First-principles data

| Formula | Symmetry | Case | Theory | Remark | Result | experiment |
|---|---|---|---|---|---|---|
| MoAg | Cmmm, no. 65 | +2% strain applied along the [001] axis | PBE | - | electronic DOS in a window of about ±0.2 eV centered on the Fermi energy 0.681 states/eV per atom; average vF 5.568 10⁵ m/s | - |
| Fe₅Co₄Ni | R3̄m, no. 166 | under biaxial strain of +1.5% in the (0001) plane | PBEsol | doubtful: the average over energy may be far from the value at the Fermi level itself, and can even change the other way | electronic DOS in a window of about ±0.2 eV centered on the Fermi energy 1.021 states/eV per atom; spin polarization P close to the Fermi level -70.87 % | - |
| Au₃Cu₃Sn₂ | Amm2, no. 38 | - | r2SCAN | - | electronic DOS in a window of about ±0.2 eV centered on the Fermi energy 0.245 states/eV per atom | - |
| ZrWTi₂N₄ | P3̄m1, no. 164 | - | PBE | - | electronic DOS in a window of about ±0.2 eV centered on the Fermi energy 0.543 states/eV per atom | - |
| zinc-blende gallium bismuthide | - | under biaxial strain of -1% in the (110) plane | r2SCAN | - | electronic DOS in a window of about ±0.2 eV centered on the Fermi energy 0.073 states/eV per atom | - |
| ordered Zr₀.₅Ti₀.₅N | P3̄m1, no. 164 | - | LDA (VWN) | - | electronic DOS in a window of about ±0.2 eV centered on the Fermi energy 0.442 states/eV per atom | - |
| SrCu₂Ga | R3̄m, no. 166 | - | PBEsol | - | electronic DOS in a window of about ±0.2 eV centered on the Fermi energy 0.482 states/eV per atom; average vF 6.190 10⁵ m/s | - |
| Hf5C2N3 | I4/mmm | -1.2% uniaxial strain along [001] | LDA | - | electronic DOS in a window of about ±0.2 eV centered on the Fermi energy 0.229 states/eV per atom | - |
| Zr₂CSn MAX phase | P6₃/mmc, no. 194 | under biaxial strain of -0.75% in the (0001) plane | revTPSS | - | electronic DOS in a window of about ±0.2 eV centered on the Fermi energy 0.405 states/eV per atom | - |
| PtPdSi₂ | Pmn2₁, no. 31 | +1.5% strain applied along the [010] axis | PBEsol | - | electronic DOS in a window of about ±0.2 eV centered on the Fermi energy 0.236 states/eV per atom; ΔE vs. the undeformed cell 1.785 meV per atom; longitudinal stress in uniaxial tension (+) or compression (−) 2.598 GPa | - |
| TaVS₅ | Pm, no. 6 | - | PBE | - | electronic DOS in a window of about ±0.2 eV centered on the Fermi energy 0.627 states/eV per atom; spin polarization P close to the Fermi level 31.82 %; maximum local spin moment 0.390 μB | - |
| erbium | P6₃/mmc, no. 194 | - | WC | - | electronic DOS in a window of about ±0.2 eV centered on the Fermi energy 15.88 states/eV per atom; average vF 0.275 10⁵ m/s; spin polarization P close to the Fermi level -94.05 %; maximum local spin moment 2.338 μB | ordered moment = 9 μB (hcp, for Er, neutron diffraction) |
| Fe₅Rh₄Cu | P4/m, no. 83 | - | PBE | - | electronic DOS in a window of about ±0.2 eV centered on the Fermi energy 0.938 states/eV per atom; spin polarization P close to the Fermi level -77.40 %; maximum local spin moment 3.220 μB | - |
| Sc₄RuZnGa₂ | R3̄m, no. 166 | -1.5% strain applied along the [0001] axis | PBEsol | - | electronic DOS in a window of about ±0.2 eV centered on the Fermi energy 0.478 states/eV per atom; ΔE vs. the undeformed cell 2.625 meV per atom; longitudinal stress in uniaxial tension (+) or compression (−) -3.158 GPa | - |
| TiAl₂ | Fm3̄m, no. 225 | - | PBEsol | - | electronic DOS in a window of about ±0.2 eV centered on the Fermi energy 0.650 states/eV per atom; average vF 4.344 10⁵ m/s | - |
| NbSn₂S₆ | P3̄m1, no. 164 | at 3 GPa | vdW-DF-cx | - | electronic DOS in a window of about ±0.2 eV centered on the Fermi energy 0.259 states/eV per atom | - |
| WPtS₄ | P2/m, no. 10 | - | r2SCAN | - | electronic DOS in a window of about ±0.2 eV centered on the Fermi energy 0.425 states/eV per atom | - |
| iron monoboride | Pnma, no. 62 | spin polarization neglected | r2SCAN | - | electronic DOS in a window of about ±0.2 eV centered on the Fermi energy 0.878 states/eV per atom | - |
| GeSi3C3Sn | P3m1 | -0.75% biaxial strain in the (10-10) plane | PBEsol | - | electronic DOS in a window of about ±0.2 eV centered on the Fermi energy 0.153 states/eV per atom; ΔE vs. the undeformed cell 1.597 meV per atom; mean in-plane stress σ∥ (positive = tensile) -2.370 GPa | - |
| CaCu₅ | P6/mmm, no. 191 | - | r2SCAN | - | electronic DOS in a window of about ±0.2 eV centered on the Fermi energy 0.408 states/eV per atom; polycrystalline shear modulus in the Voigt-Reuss-Hill approximation 44.99 GPa; aggregate Young's modulus Y (VRH) 117.9 GPa; elastic tensor component C11 147.3 GPa; elastic tensor component C12 71.57 GPa; elastic tensor component C13 77.39 GPa | - |
| HfTiTaN₃ | P3m1, no. 156 | - | PBE+SOC | - | electronic DOS in a window of about ±0.2 eV centered on the Fermi energy 0.395 states/eV per atom | - |
| Ag₃Cu₃Sn₂ | Pm, no. 6 | - | PBE | - | electronic DOS in a window of about ±0.2 eV centered on the Fermi energy 0.287 states/eV per atom | - |
| HfNbGe4 | F222 | -3% biaxial strain in the (001) plane | PBE+rVV10L | - | electronic DOS in a window of about ±0.2 eV centered on the Fermi energy 0.295 states/eV per atom | - |
| PdFe | Pm3̄m, no. 221 | - | r2SCAN | not the ground state | electronic DOS in a window of about ±0.2 eV centered on the Fermi energy 1.073 states/eV per atom; average vF 3.538 10⁵ m/s; spin polarization P close to the Fermi level -72.32 %; maximum local spin moment 3.344 μB | PdFe (P4/mmm): ordered moment = 3.01 μB (powder, for Fe, neutron diffraction at room temperature) |